Compound	Space group	Case	Theory	Average volume per atom [Å^3/atom]	measured
KClO3	Pnma	-	DFT (r2SCAN)	17.0	volume 17.35 Å³/atom (296 K, diffraction)
ZrBe2	Fd-3m, no. 227	-	DFT-PBE	13.0	-
pyrite-type nickel disulfide	-	-	DFT (r2SCAN)	15.4	volume 15.33 Å³/atom (diffraction)
NaMn2CoPH5	I4mm	-	r2SCAN+rVV10	9.6	-
Rb3BiO4	P2/c	-	DFT (r2SCAN)	19.5	-
ScTi3O6	I2_13, no. 199	-	r2SCAN+U+rVV10	11.2	-
TlGe3SbTe5	R3m, no. 160	-	HSEsol	28.8	-
SrAlGeCl	P3m1, no. 156	-	hybrid DFT (HSE06)	26.7	-
LiSi2N3	Cmc2_1, no. 36	-	DFT-PBE	9.9	-
TaW4C5	R-3m	no spin	DFT (r2SCAN)	10.5	-
PbFe2Se4	I422, no. 97	-	r2SCAN+rVV10	24.9	-
La2AgGaO6	R-3, no. 148	-	DFT (r2SCAN)	12.8	-
Hf3InN	Pm-3m, no. 221	-	r2SCAN+rVV10	17.5	-
Mg2SiO4	Cmc21	-	r2SCAN0	8.5	Mg2SiO4 (Pnma): volume 10.34 Å³/atom (296 K, diffraction)
K2CuP	P3_121, no. 152	-	hybrid DFT (HSE06)	28.4	-
CaMnCoGe2	P4/mmm, no. 123	-	DFT-PBE	16.9	-